GGA-PBEsol predicts that Mg$_3$PbSe$_4$ (Pmmm) has a lowest optical phonon at the zone centre (negative if imaginary) of 46.92 cm⁻¹.
HISS predicts that Zn$_2$HfO$_4$ (Imma) has a lowest optical phonon at the zone centre (negative if imaginary) of 49.92 cm⁻¹.
Experiment gives SrPd2P2 (I4/mmm) a = 4.234 Å (powder X-ray diffraction). r²SCAN gives SrPd$_2$P$_2$ (I4/mmm) a lattice constant a of 4.248 Å, a lattice constant c of 9.774 Å, a density of 6.825 g/cm³ and a mean distance to the nearest neighbour of 2.533 Å.
r²SCAN gives Cu$_3$Ge (P4/mmm) (lattice fixed to that of Pd$_3$Ge) a resistivity from phonons at 300 K (in the basal plane) of 18.88 μΩ cm, a resistivity from phonons at 300 K (along c) of 19.47 μΩ cm, an electron-phonon coupling constant λ of 0.926 and an electrons' mean free path at 300 K of 4.366 nm.
SCAN+rVV10 gives HfTaF$_6$ (Fm$\bar{3}$m) (remark: doubtful: a missing or small moment may come from starting with too little spin, or none) a density of states within about 0.2 eV of the Fermi level of 1.052 states/eV per atom.
LDA gives PtSSe (P$\bar{3}$m1) (remark: doubtful: it relaxed to a cell whose proportions differ from the given one's by over 8%) a volume of 17.9 Å³/atom.
Experimentally, unstrained ScNbO4 (monoclinic wolframite-type, P2/c) has a band gap of 4.8 eV (powder, UV-vis diffuse reflectance). HISS gives monoclinic wolframite ScNbO$_4$ (uniaxial [001] strain of +1%) a theoretical smallest direct gap of 6.077 eV, an energy relative to the unstrained cell of 0.855 meV/atom and a uniaxial stress, positive in tension of 2.418 GPa.
HSE gives KVCl$_3$ (P6$_3$/mmc) (remark: not the ground state) a largest spin moment on one atom of 2.634 μB.